r2SCAN+U run on Fe2Sr3O5 (Immm) finished: net magnetic moment μ = 0.0 μB per atom
r²SCAN run on Ga6Ir7Y4 (Im-3m) (remark: metallic, and in good metals electrons carry most of the heat) finished: B/G ratio = 2.06, speed of sound (longitudinal) = 4.63 km/s, shear-wave speed cs = 2.52 km/s, average sound speed v_avg = 2.81 km/s, ΘD = 324 K, minimum lattice thermal conductivity κ_min = 0.81 W/m·K
r²SCAN run on Zn2Pt2MgY (P-3m1) finished: L* = 83, CIELAB red-green coordinate a* = -4, CIELAB b* (+ yellow, − blue) = 13, CIELAB chroma C* = 14
r2SCAN+rVV10 shifted to the HSE06 gap run on DyH2Br (R-3m) (remark: 4f levels left out) finished: theoretical absorption onset energy minus bandgap = 0.32 eV, threshold energy for direct absorption of 10 per micrometer = 2.71 eV, direct-transition absorption coefficient α(589 nm) = 0.00 per μm, η_max of an ideal 0.5 μm thick solar cell (direct transitions only) = 7.4 %
r²SCAN run on Al2Zr5Sb (I4/mcm) finished: R(450 nm) = 44 %, R(550 nm) = 46 %, R(633 nm) = 47 %, R(650 nm) = 47 %
r²SCAN run on Mg3NpO6 (R-3) finished: nearest-neighbour bond length d(Mg–O) = 2.02 angstrom, nearest-neighbour bond length d(Np–O) = 2.05 angstrom
r2SCAN+rVV10 shifted to the HSE06 gap run on GeTe (germanium telluride) (Pmmn) finished: na(589 nm) = 4.72, n (E ∥ b, λ = 589 nm) = 2.60, nc(589 nm) = 5.73 [observed: GeTe (R3m): refractive index = 6]
r2SCAN + SOC run on BaZnC2N4 (Pbca) finished: electronic band gap at the r2SCAN+SOC level = 4.04 eV
r²SCAN run on Ga2MnNb3C2 (P3m1) finished: net magnetic moment μ = 0.4 μB per atom
r2SCAN+rVV10 run on α-V2O5 (Pmmn) finished: Vzz at the V nucleus = 0.94 ×10²¹ V/m², asymmetry parameter of the electric field gradient at V = 0.10, absolute value of eQV_zz/h at the vanadium nucleus = 1.18 MHz, highest nuclear quadrupole resonance frequency of vanadium = 0.254 MHz [observed: field gradient asymmetry = 0.04 (for V, by nuclear magnetic resonance, on a single crystal), quadrupole coupling = 0.805 MHz (for V, for ⁵¹V, by nuclear magnetic resonance, on a single crystal)]
r2SCAN+rVV10 run on CrTe2 (Cmce) finished: nearest-neighbour bond length d(Cr–Te) = 2.69 angstrom
r²SCAN run on Fe4Rh3Pt2 (C2/m) finished: ΔEf = -0.2 eV atom⁻¹